Calculated properties

vdW-DF-cx run on monoclinic Cs2CO3 (P21/c) (remark: it relaxed far from the starting structure) finished: cell volume per atom = 21 A^3/atom [expt.: volume = 21.21 Å³/atom (diffraction)]
BLYP run on monoclinic Rb3Ta2AsS11 (Cc) (remark: it relaxed far from the starting structure) finished: E_f = -0.9 eV per atom
r²SCANh run on cubic double perovskite Ba2YbTaO6 finished: cell volume per atom = 15 A^3/atom [expt.: volume = 14.77 Å³/atom (diffraction)]
LAK run on monoclinic Li2SO4·H2O (P21) finished: cell volume per atom = 10 A^3/atom [expt.: volume = 10.33 Å³/atom (diffraction)]
revPBE run on tetrahedrite Cu12Sb4S13 finished: E_f = -0.2 eV per atom [expt.: formation enthalpy = -929 kJ/mol (at 298 K, by electromotive force measurements)]
BEEF-vdW run on spinel ZnCr2Se4 finished: lattice constant a = 10.684 Å [expt.: a = 10.443 Å (cubic)]
HSE run on CsNbB2O6 (Pmn21) finished: cell volume per atom = 15 A^3/atom [expt.: volume = 14.58 Å³/atom (diffraction)]
rVV10 run on monoclinic zirconium sulfide (ZrS3) (P21/m) finished: lattice constant a = 5.187 Å, b-axis length = 3.674 Å, lattice constant c = 9.044 Å, interaxial angle β = 96.86 degrees [expt.: a = 5.12, b = 3.62, c = 8.98 Å (powder X-ray diffraction, on the paper's own axes)]
HSE06+D3 run on Ba2EuSbO6 (Fm-3m) finished: cell volume per atom = 15 A^3/atom [expt.: volume = 15.29 Å³/atom (diffraction)]
r²SCAN run on orthorhombic LiBH4 (Pnma) finished: cell volume per atom = 9 A^3/atom
PBE+D3 run on gupeiite (Fe3Si) finished: lattice constant a = 5.547 Å [expt.: a = 5.655 Å (BiF3 type (D03))]
r²SCAN+rVV10 run on trigonal BiTeI (P3m1) (remark: the highest of several in any direction) finished: LO phonon frequency at Γ = 156 cm-1
LAK run on orthorhombic yttrium nickel silicide (YNiSi3) (Cmmm) finished: E_f = -0.6 eV per atom
RPBE run on rock salt NbC (remark: without LO-TO splitting) finished: highest phonon wavenumber at q = 0 (without LO–TO splitting) = 505 cm-1 [expt.: zone-centre TO phonon = 17 THz, or 567 cm⁻¹ (zone-centre optical mode, TO and LO not distinguished)]
B3LYP run on trigonal rubidium iron molybdenum oxide (RbFeMo2O8) (P-3m1) finished: cell volume per atom = 19 A^3/atom
PET-OMATPES (a learned potential that was trained on r²SCAN), at its own relaxed structure and not DFT's run on B1 ScN finished: E_f = -2.2 eV per atom [expt.: formation enthalpy = -75 kcal/mol (298 K)]
LDA run on tetragonal Li2B4O7 (I41cd) finished: static εr = 7 [expt.: static permittivity = 9.5 (single crystal, (110) cut, <001> propagation SAW substrate)]
GGA-PBEsol run on triclinic K2Mn(SO4)2·2H2O (P-1) finished: E_f = -1.5 eV per atom [expt.: K2Mn(SO4)2(H2O)2 (phase not stated): formation enthalpy = -743.7 kcal/mol (298 K)]
AM05 run on orthorhombic potassium oxide (K2O2) (Cmce) finished: cell volume per atom = 19 A^3/atom [expt.: volume = 19.10 Å³/atom (diffraction)]
r²SCAN run on hexagonal Co-Al compound Co2Al5 (P63/mmc) finished: cell volume per atom = 13 A^3/atom [expt.: volume = 13.67 Å³/atom (diffraction)]
optB88-vdW run on chalcopyrite LiInTe2 finished: cell volume per atom = 34 A^3/atom
OFR2 run on alpha-MnAs (P63/mmc) finished: lattice constant a = 3.663 Å, lattice constant c = 5.439 Å [expt.: a = 3.71, c = 5.69 Å (NiAs type)]
optB88-vdW run on CsLiSO4 (Pnma) finished: lattice constant a = 8.567 Å, b-axis length = 5.461 Å, lattice constant c = 9.606 Å [expt.: a = 8.82, b = 5.456, c = 9.456 Å (diffraction, on the paper's own axes)]
RPA run on A15 Mo3Ga, on the r2SCAN structure finished: E_f = -0.2 eV per atom [expt.: formation enthalpy = -0.172 eV/atom (powder, high-temperature direct synthesis calorimetry)]